Computed values

Q: What does r2SCAN give for ceria (CeO2) [Fm-3m] (+1.5% shear strain between [001] and [110])?
A: The lowest optical phonon at the zone centre (negative if imaginary) is 264.1 cm⁻¹, the mean electronic relative permittivity is 6.931 and the long-wavelength refractive index (mean over directions) is 2.633.
Experiment gives unstrained CeO2 (cubic, Fm-3m) a refractive index of 2.2 (at 5000 nm). Experiment gives unstrained CeO2 (fluorite, Fm-3m) an electronic permittivity of 5.31.

Q: What does optB88-vdW give for La2CuC [Immm]?
A: The calculated band gap is 0.00 eV.

Q: What does r2SCAN give for ordered InP0.25As0.5Sb0.25 [P-4m2]?
A: The shear modulus (Hill average) is 27.17 GPa, the Young's modulus (Hill average) is 70.00 GPa, the elastic constant C11 is 96.99 GPa, the elastic constant C12 is 26.76 GPa, the elastic constant C13 is 42.85 GPa and the elastic constant C33 is 77.22 GPa.

Q: What does HSE06 give for CaInVF6 [P312] (-2.25% uniaxial strain along [0001])?
A: The lattice constant a is 5.750 Å, the density is 3.249 g/cm³, the mean distance to the nearest neighbour is 2.079 Å, the shortest distance from Ca to its first shell of neighbours is 2.270 Å, the longest distance from Ca to its first shell of neighbours is 2.270 Å and the mean transverse strain is 0.416 %.

Q: What does SCAN give for ZrCuAl [P-6m2]?
A: The formation energy is -0.48 eV/atom.

Q: What does PBEsol give for MgLaY [I4mm] (remark: doubtful: the average over energy may be far from the value at the Fermi level itself, and can even change the other way)?
A: The density of states within about 0.2 eV of the Fermi level is 1.287 states/eV per atom.

Q: What does SevenNet-0 (machine-learned potential) give for Ba3Y [P-6m2]?
A: The volume is 52.1 Å³/atom.

Q: What does PBEsol give for GaAl2BSb4 [Pm]?
A: The bulk modulus is 61 GPa.

Q: What does PBE0 give for AlInWO6 [P312]?
A: The calculated band gap is 4.43 eV.

Q: What does WC give for ordered CaSe0.8Te0.2 [I4/m]?
A: The bulk modulus is 50 GPa.

Task: estimate the SCAN result for CGe2Si5 [P3m1] (remark: doubtful: it includes the strain energy of another functional's geometry).
Answer: formation energy 0.32 eV/atom

Task: estimate the r2SCAN+D3(BJ)-ATM result for BaAu2O2 [I41/amd].
Answer: mean electronic relative permittivity 5.964 and long-wavelength refractive index (mean over directions) 2.442

Task: estimate the LDA result for Lu2Mn3NiSi4 [C222].
Answer: magnetic moment 0.38 μB/atom

Q: What does PBEsol give for Ga4PAsSb2 [Pmm2]?
A: The formation energy is -0.19 eV/atom.

Q: What does HISS give for 3R-CuAlO2 (remark: without LO-TO splitting)?
A: The highest zone-center phonon is 800 cm-1.
Experiment gives it a highest zone-centre phonon of 773 cm⁻¹ (delafossite 3R, powder, 300 K, Raman spectroscopy).

Q: What does PBEsol give for Cd2ScBiO6 [R3] (remark: doubtful)?
A: The mean electronic relative permittivity is 5.830 and the long-wavelength refractive index (mean over directions) is 2.414.